When CaAg₂Ga₃ (space group No. 191) (on the lattice of CaPd2Ga3) is calculated with HSE12+SOC, the calculated Eg is 0.00 eV.
We ran SevenNet-0 (machine-learned potential) on Ba₃MgO (space group No. 221) (-1% biaxial strain in the (001) plane) and found that its frequency of the lowest Γ-point optical mode (negative values denote imaginary frequencies) is 50.63 cm^-1.
We ran PBEsol on ZrNbGe2Sb2 (space group P4mm) and found that its bulk resistivity × MFP, basal plane is 20.71 10⁻¹⁶ Ω m², its ρ0 × λ (∥ c) is 80.22 10⁻¹⁶ Ω m², its ν_VRH is 0.209, its longitudinal wave velocity of the polycrystalline aggregate is 5.436 km/s, its speed of sound (shear waves, polycrystal) is 3.296 km/s and its Debye characteristic temperature from elastic data is 402.3 K.
When VRu2Si (space group P4/mmm) is calculated with LDA, the density of states within about 0.2 eV of the Fermi energy is 0.704 states/eV per atom and the mean carrier speed at the Fermi energy is 3.613 10⁵ m/s.
As measured, unstrained SnO2 (P42/mnm) has a volume of 11.92 Å³/atom (diffraction). We ran rigid-ion Morse (force field) on rutile stannic oxide (-3% biaxial strain in the (110) plane) and found that its volume is 11.4 Å3/atom.
We ran r2SCAN+SOC on Zr₂InZn (space group No. 123) and found that its density of states within about 0.2 eV of the Fermi energy is 0.859 states/eV per atom and its mean carrier speed at the Fermi energy is 2.782 10⁵ m/s.
We ran HSE06 on Hg2Zn3CdSe6 (space group P1) and found that its formation energy per atom is -0.66 eV per atom.
When PbZn3Se2Te2 (space group Pm) is calculated with PBEsol, the volume is 27.5 Å3/atom.
We ran r2SCAN on PdPtZn₁₀ (space group No. 12) and found that its volume is 13.9 Å3/atom.
We ran r2SCAN+D3(BJ) on ordered Ge₀.₆Sn₀.₄SSe (space group No. 156) and found that its volume is 22.6 Å3/atom.
We ran DD-PBE0 on ordered Cd₀.₂₅Hg₀.₇₅F₂ (space group No. 6) and found that its calculated Eg is 4.23 eV.
When ordered Ge₀.₁₂₅Si₀.₈₇₅ (space group No. 146) is calculated with r2SCAN, the calculated density is 3.003 g/cc, the average distance from each atom to its closest neighbor is 2.330 angstrom, the a-axis length is 9.447 angstrom, the length of lattice vector c is 5.779 angstrom and the average distance from the Ge site to its 4 nearest neighbors is 2.420 angstrom.
When CdZrN₂ (space group No. 166) is calculated with r2SCAN, the formation energy per atom is -0.91 eV per atom.
We ran r2SCAN on Sr₃Al₂As₃P (space group No. 5) and found that its calculated density is 3.995 g/cc, its average distance from each atom to its closest neighbor is 2.646 angstrom, its a-axis length is 13.49 angstrom, its unit-cell parameter b is 10.40 angstrom, its length of lattice vector c is 6.787 angstrom and its interaxial angle β in the conventional cell is 90.95 °.
Experimentally, unstrained Fe3Pt (Cu3Au type, Pm-3m) has a saturation moment per atom of 2.24 μB (0 K, ordered state). We ran r2SCAN on L12-ordered Fe₃Pt (+1.5% biaxial strain in the (111) plane) and found that its magnetic moment is 2.33 μB/atom.
We ran PBEsol on HfCu₂ (space group No. 191) and found that its frequency of the lowest Γ-point optical mode (negative values denote imaginary frequencies) is 117.3 cm^-1.
When TaInS2 (space group P-6m2) (+2.4% uniaxial strain along [0001], other dimensions held) is calculated with PBEsol, the density of states within about 0.2 eV of the Fermi energy is 0.356 states/eV per atom, the mean carrier speed at the Fermi energy is 5.221 10⁵ m/s, the orientationally averaged unscreened plasma frequency is 3.735 eV, the ab-plane unscreened plasma frequency is 4.028 eV, the bare c-axis plasma frequency ωp,c is 3.063 eV and the ρ × λ (directional average) is 21.68 10⁻¹⁶ Ω m².
We ran LDA (VWN) on Ba₂V₂Se₂OF₂ (space group No. 139) (remark: not the ground state) and found that its density of states within about 0.2 eV of the Fermi energy is 0.659 states/eV per atom, its spin polarization ratio near the Fermi energy is 23.03 % and its largest single-site spin moment (m_max) is 1.429 μB.
When Zr₃N (space group No. 167) is calculated with LDA (remark: doubtful: it includes the strain energy of another functional's geometry), the formation energy per atom is -1.15 eV per atom.
We ran PBEsol on NaLiGeF₆ (space group No. 149) and found that its CBM effective mass is 0.72 m₀.
When Hf₂SnSe₆ (space group No. 164) (+1.5% biaxial strain in the (0001) plane, other dimensions held) is calculated with PET-MAD-S 1.6+D3(BJ) (machine-learned potential), the strain-induced change in total energy is 4.864 meV/atom and the direction-averaged in-plane stress σip (positive for tension) is 1.950 GPa.
When InGa₂AsSb₂ (space group No. 156) (-4.5% biaxial strain in the (10-10) plane, other dimensions held) is calculated with HISS, the calculated Eg is 0.00 eV.
When L12 TiIr₃ (+1% biaxial strain in the (111) plane) is calculated with HSE06, the density of states within about 0.2 eV of the Fermi energy is 0.497 states/eV per atom, the mean carrier speed at the Fermi energy is 5.641 10⁵ m/s, the strain-induced change in total energy is 6.738 meV/atom and the direction-averaged in-plane stress σip (positive for tension) is 7.447 GPa.
When ordered Mg₁.₅Hg₀.₅MnS₃ (space group No. 156) is calculated with r2SCAN (remark: not the ground state; without LO-TO splitting), the highest optical phonon frequency at Γ is 398 cm^-1.
We ran r2SCAN on FePt₂In (space group No. 123) (remark: not the ground state) and found that its density of states within about 0.2 eV of the Fermi energy is 0.665 states/eV per atom, its mean carrier speed at the Fermi energy is 4.163 10⁵ m/s, its spin polarization ratio near the Fermi energy is -60.47 % and its largest single-site spin moment (m_max) is 3.367 μB.
Experiment gives AuAl (monoclinic B31, P21/m) a band gap of 0 eV (metallic, no gap). We ran HSE12s+SOC on AuAl (space group No. 198) and found that its calculated Eg is 0.00 eV.
We ran SevenNet-l3i5 (machine-learned potential) on W₂MoSi₂C₅ (space group No. 156) and found that its formation energy per atom is 0.26 eV per atom.
When MgAl₂Se₄ (space group No. 121) (+3% biaxial strain in the (001) plane, other dimensions held) is calculated with LDA, the static k value is 8.4.
We ran r2SCAN+D3(BJ)-ATM on MoRu₃ (space group No. 194) and found that its volume is 13.9 Å3/atom.
When NiAuIn2 (space group R3m) is calculated with HSE06 (remark: without LO-TO splitting), the highest optical phonon frequency at Γ is 216 cm^-1.
When CoMgSb (space group No. 216) is calculated with MS2, the volume is 17.8 Å3/atom.
We ran r2SCAN on ordered Cd₀.₆Zn₀.₄Se₀.₄Te₀.₆ (space group No. 160) (+0.75% biaxial strain in the (0001) plane) and found that its volume is 30.2 Å3/atom.